Computed values

tetragonal MgZn₂SSe₂ (space group I4̄m2, tetragonal); PET-OMAD-S (machine-learned potential) (remark: without LO-TO splitting); top optical phonon: 334 cm⁻¹
orthorhombic AlSn₃Cu₂ (space group Fmm2, orthorhombic), ε_[010] = -1.2%, uniaxial; DFT-r2SCAN; lattice constant a: 5.384 Å; lattice constant b: 9.141 Å; lattice constant c: 9.266 Å; density: 7.432 g/cm³; mean distance to the nearest neighbour: 2.741 Å; shortest distance from Sn to its first shell of neighbours: 2.757 Å
tetragonal BeO (space group P4₂/mnm, tetragonal); HSE06+BSE; binding energy of the lowest direct exciton: 0.753 eV; energy of the lowest bright exciton: 8.495 eV; refractive index at 589 nm with excitons: 1.742 [expt.: BeO (bromellite (wurtzite type), P63mc): refractive index 1.719 (at 589 nm); BeO (wurtzite, P63mc): exciton binding energy 175 meV]
orthorhombic BaPtAlSn₂ (space group Imm2, orthorhombic); DFT-PBEsol; bulk modulus: 72 GPa
Rb2TlAsO4 (space group Imm2); DFT (LDA) (remark: doubtful); hole mass (harmonic mean over directions): 0.954 m_e
tetragonal LuAs₂O₄Cl (space group P4/mmm, tetragonal); DFT-HSE06; density: 6.467 g/cm³; mean distance to the nearest neighbour: 2.194 Å; lattice constant a: 3.593 Å; lattice constant c: 8.438 Å; mean distance from the As site to its 4 nearest neighbours: 2.017 Å
rhombohedral InGeTe₂ (space group R3̄m, rhombohedral), (0001) plane strained biaxially by -1.5%; DFT (LDA); theoretical band gap: 0.00 eV
orthorhombic Ga₄AlSb₄As (space group Imm2, orthorhombic); DFT (LDA); energy of formation: -0.15 eV per atom
trigonal FeCo₄Mn (space group P3m1, trigonal); SevenNet-l3i5 (machine-learned potential); elastic constant C44: 98.34 GPa; Poisson's ratio (Hill average): 0.225; longitudinal speed of sound in a polycrystal: 5.599 km/s; transverse speed of sound in a polycrystal: 3.335 km/s; elastic Debye temperature: 501.9 K
orthorhombic CdBe₃S₃Se (space group Pmm2, orthorhombic); DFT-HSE06; theoretical smallest direct gap: 3.627 eV
rhombohedral BaSrIrGa (space group R3m, rhombohedral); DFT-PBEsol; theoretical band gap: 0.00 eV
cubic LiYAuAl (space group F4̄3m, cubic); MACE-MPA-0 (machine-learned potential); bulk modulus: 88 GPa
orthorhombic Rb₂PbSb₂ (space group Ibam, orthorhombic), in the unit cell of Cs₂PbSb₂; DFT-PBEsol (remark: without LO-TO splitting); top optical phonon: 143 cm⁻¹
L12 MnZn₃; OFR2 (remark: not the ground state); volume: 13.2 Å³ per atom [expt.: volume 14.38 Å³/atom (diffraction)]
tetragonal Ti₄CoAg (space group P4/mmm, tetragonal); DFT-PBEsol; energy of formation: -0.20 eV per atom
orthorhombic BaRaSe₂ (space group Pmmm, orthorhombic), superlattice with 3/3 periodicity; GAM; hole mass (harmonic mean over directions): 0.524 m_e